Simulation summary

ScTiCu4Ga2 (P4/mmm) by DFT-PBEsol → V/N 14.3 Å³/atom
InAuAg2 (11-20) surface (P3m1, no. 156), t_film = 7.5 Å by WC (remark: doubtful) → electronic DOS in a window of about ±0.2 eV centered on the Fermi energy 0.259 states/eV per atom
Y3LaSi4 (Cm, no. 8) by DFT-PBEsol → Debye temperature from elastic wave velocities 407.5 K
CaAl2O4 (P21/m), Cr substituting for Al (site 2 of 2), 1 in 8 by DSH → theoretical largest gap near E_F 8.748 eV, theoretical energy gap between occupied and unoccupied states 8.748 eV, net spin magnetic moment per cell 3 μB, maximum site-projected spin moment 2.909 μB
Ge2Si (P-3m1), P substituting for Si (next to 3 Ge and 1 Si), 1 in 12 by GFN1-xTB (tight binding) → theoretical energy gap between occupied and unoccupied states 0.000 eV
dizinc stannate (110) surface (Cmmm, no. 65), t_film = 4.8 Å by DFT-HSE06 → theoretical energy band gap 3.34 eV
Fe4Pt5 (I4/mmm) by DFT-HSE06 → electronic DOS in a window of about ±0.4 eV centered on the Fermi energy 0.300 states/eV per atom, spin polarization ratio near the Fermi energy -32.83 %, maximum site-projected spin moment 3.571 μB
Ba2BiTaO6 (C2/m), Pd substituting for Bi, 1 in 4 by DFT-r2SCAN → theoretical largest gap near E_F 1.831 eV, theoretical energy gap between occupied and unoccupied states 0.000 eV [observed: Ba2BiTaO6 (R-3): band gap 3.2 eV (film, 40 nm, optical absorption)]
PtTi3Se6 (R-3, no. 148), neutral Pt-on-Se antisite (Pt_Se), pure-element reservoirs, 30-atom supercell by rev-vdW-DF2 (remark: doubtful: it includes the strain energy of another functional's geometry) → formation enthalpy 1.61 eV
Ga6AlP6As (R3m), Hg substituting for Ga (site 3 of 6), 1 in 18 by DFT-HSE06 (remark: doubtful: it includes the strain energy of another functional's geometry) → substitution energy 2.23 eV
ordered Sn0.5Si2.5Ge2C (P3m1, no. 156), neutral vacancy on the Ge sublattice (V_Ge) (site 3 of 4), 36-atom simulation cell by vdW-DF3-opt1 → electronic DOS in a window of about ±0.4 eV centered on the Fermi energy 0.190 states/eV per atom
SrBa2SeO6 (110) surface (Fm-3m, no. 225), t_film = 11.8 Å by BLYP → EA 1.91 eV
Mn2CrSrF8 (100) surface (Cmmm, no. 65), t_film = 10.5 Å by MACE-MPA-0 (machine-learned potential) (remark: not the ground state) → E_surf 0.35 J/m2
Cu2La4O (100) surface (I4/mmm, no. 139), t_film = 9.8 Å by HISS → work function Φ 2.42 eV
Pt3TiTe8 (P-3m1, no. 164), neutral vacancy on the Te sublattice (V_Te) (site 1 of 4), 36-atom simulation cell by optPBE-vdW → electronic DOS in a window of about ±0.4 eV centered on the Fermi energy 0.522 states/eV per atom
InGaAsSb (P4mm) by r2SCAN+SOC → V/N 26.0 Å³/atom
Ga2AgNaSe4 (I-4, no. 82) by MACE-MPA-0 (machine-learned potential) → Debye temperature from elastic wave velocities 175.9 K
Hf4SnSe9Te (Cm), sheet, 1 layer by r2SCAN+D3(BJ) → EA 5.31 eV
ZrNi4P2 (P42/mnm) by DFT (LDA) → theoretical energy band gap 0.00 eV
Sn2Pb3SeTe4 (Cm, no. 8), P-on-Te substitution (P_Te) (site 2 of 4), on 1 of 12 sublattice sites by DFT-PBEsol → substitution energy 1.18 eV
ordered In0.5Al0.5Sb (11-20) surface (R3m, no. 160), t_film = 6.7 Å by DFT-r2SCAN → EA 4.63 eV
kesterite copper zinc tin sulphide, Ge-on-Zn substitution (Ge_Zn), on 1 of 4 sublattice sites by DFT-HSE06 → theoretical largest gap near E_F 0.945 eV, theoretical energy gap between occupied and unoccupied states 0.945 eV
CuYOSe (P4/nmm, no. 129) by DFT-HSE06 → theoretical largest gap near E_F 2.445 eV, theoretical energy gap between occupied and unoccupied states 2.445 eV [observed: optical gap 2.58 eV (tetragonal, powder, direct, diffuse reflection)]
ordered Mg0.5Zn1.5La (P4/mmm, no. 123) by vdW-DF3-opt2 → electronic DOS in a window of about ±0.4 eV centered on the Fermi energy 0.779 states/eV per atom
NiPtFe2 (100) surface (I-4m2, no. 119), t_film = 3.7 Å by HSEsol → electronic DOS in a window of about ±0.2 eV centered on the Fermi energy 0.390 states/eV per atom, spin polarization ratio near the Fermi energy -42.43 %, maximum site-projected spin moment 3.410 μB
Ga2AuMgBa (010) surface (Imm2, no. 44), t_film = 11.4 Å by PET-MAD-S 1.6 (machine-learned potential) → E_surf 0.86 J/m2
ordered MgS0.5Te0.5 (11-20) surface (R3m, no. 160), t_film = 6.4 Å by DFT-PBEsol → theoretical minimum direct energy gap 2.405 eV
CdZn4Se4Te (Imm2) by DFT-r2SCAN → V/N 25.0 Å³/atom
ordered SnS1.5Te0.5 (P1, no. 1), Se-on-Te substitution (Se_Te) (site 1 of 2), on 1 of 4 sublattice sites by rVV10 → substitution energy -0.45 eV
Ba2PdSe (R-3m), (11-20) surface, 4.6 Å film by DFT-r2SCAN → ionization potential (IP) 3.41 eV
Si2Se (Cmcm, no. 63), sheet, 3-layer-thick film by DFT-HSE06 → ionization potential (IP) 5.07 eV
V3Nb2Ta2C7 (R-3m, no. 166), Pb-on-vanadium substitution (Pb_V) (site 2 of 2), 11.1% Pb substitution by BEEF-vdW → electronic DOS in a window of about ±0.4 eV centered on the Fermi energy 0.462 states/eV per atom